(001)-oriented orthorhombic CuPdBiSe3 surface [#19], slab thickness = 6.7 Å
functional: PET-OMat-S+D3(BJ) (machine-learned potential)
surface energy: 0.49 J/m²

Nb2Cr6Sn [Immm]
functional: DFT (PBEsol)
heat of formation: 0.11 eV/atom

tetragonal CrCo3 [#123]
functional: r2SCAN meta-GGA
a: 2.453 Å
lattice parameter c: 7.262 Å

Y2GeSb [Cmcm], (001) surface, 8.2 Å film
functional: r2SCAN meta-GGA
electronic DOS in a window of about ±0.2 eV centered on the Fermi energy: 0.340 states/eV per atom

SrWO4 [C2/c], Rh substituting for W, 1 in 4
functional: r²SCAN+rVV10
substitution energy E_sub: 9.24 eV

CdAs2 [P41212], (100) surface, 8.4 Å film
functional: DFT-LDA
valence band maximum below the vacuum level: 4.64 eV

(100)-oriented stannite copper cadmium germanium sulfide surface, slab thickness = 8.2 Å
functional: r2SCAN meta-GGA
calculated direct band gap: 0.852 eV
expt.: bulk Cu2CdGeS4 (orthorhombic wurtzite-like, Pmn21): band gap 2.05 eV (quoted from earlier experiment)

Pt7ZnCu [P312]
functional: r2SCAN meta-GGA
theoretical density: 18.75 g/cm3
average nearest-neighbor distance ⟨dNN⟩: 2.697 Å
a: 4.760 Å
lattice parameter c: 6.745 Å
Cu–neighbour distance averaged over the 12 closest atoms: 2.722 Å
Zn–neighbour distance averaged over the 12 closest atoms: 2.723 Å